Computed values

Task: estimate the CHGNet 0.3.0 (machine-learned potential) result for GaAlCo₆ in P4/mmm (ε_biax = +1.5% in the (110) plane) (remark: doubtful: it relaxed to a cell whose proportions differ from the given one's by over 8%).
Answer: volume 11.6 Å^3/atom

When PdUAs2 (P4/nmm) is measured, the ordered moment is 1.69 μB (for U, 8.7 K, neutron diffraction).
Task: estimate the PBEsol+U+SOC result for PdUAs₂ in P4/nmm.
Answer: mean density of states in a window of roughly ±0.2 eV centred on EF 1.270 states/eV per atom, maximum local spin moment 1.002 Bohr magnetons and maximum absolute local orbital moment 1.721 Bohr magnetons

Task: estimate the PET-OMat-S (machine-learned potential) result for V3Ir2 in P4/mmm.
Answer: bulk modulus K 246 GPa

Task: estimate the PET-OMat-S (machine-learned potential) result for Hg₃Pb₃S₂Se₄ in P-3m1.
Answer: formation energy -0.29 eV per atom

Task: estimate the DFT (LDA) result for GeC2O4 in C2/c.
Answer: calculated VBM–CBM gap 2.49 eV

Q: What does MACE-MPA-0 (machine-learned potential) give for FeRhCaP₂ in I-4m2?
A: The lowest q = 0 optical phonon frequency ν_opt (minus sign if imaginary) is 139.8 cm-1.

Q: What does AM05 give for Cu₂KRb₃As₂ in Pm (remark: doubtful)?
A: The directional harmonic mean hole mass ⟨1/mh*⟩⁻¹ is 1.955 m0.

Q: What does MACE-MPA-0 (machine-learned potential) give for MoCo2NiSi5 in Cm (+0.5% uniaxial strain along [001])?
A: The volume is 13.7 Å^3/atom.

Q: What does HSE06+D3 give for C₂H₂Cl₄ in P2₁/c (remark: doubtful)?
A: The CBM effective mass is 1.49 m0.

Task: estimate the DFT (LDA) result for AgW₃O₈ in C2/m (with the lattice vectors of Cr₃AgO₈).
Answer: mean density of states in a window of roughly ±0.4 eV centred on EF 0.325 states/eV per atom

Q: What does SevenNet-l3i5 (machine-learned potential) give for YCu2AlGa in I4mm (at 5 GPa)?
A: The volume is 16.5 Å^3/atom.

Q: What does r²SCAN+rVV10 give for FeNb₆Sb₂ in P-62m?
A: The formation energy is -0.15 eV per atom.

Task: estimate the PET-MAD-S 1.6 (machine-learned potential) result for CoCu₂S₃ in Pmmn (+0.5% strain applied along the [001] axis).
Answer: volume 17.3 Å^3/atom

Q: What does PBEsol+DMFT give for Fe₂TaS₄ in Cm (with the lattice vectors of VFe₂S₄) (remark: doubtful: the result may owe much to the strain of another method's geometry)?
A: The highest long-lived on-site d-electron moment in the paramagnetic (PM) phase is 0.439 Bohr magnetons, the largest instantaneous d-shell moment m_inst is 1.659 Bohr magnetons and the m*/m_band is 1.424.

Q: What does DFT-PBEsol give for InIr₂B in Cmcm (+0.5% strain applied along the [010] axis) (remark: doubtful: the average over energy may be far from the value at the Fermi level itself, and can even change the other way)?
A: The mean density of states in a window of roughly ±0.2 eV centred on EF is 0.312 states/eV per atom.

Task: estimate the DFT-PBEsol result for SnRh₂Cr in I4/mmm.
Answer: volume 14.7 Å^3/atom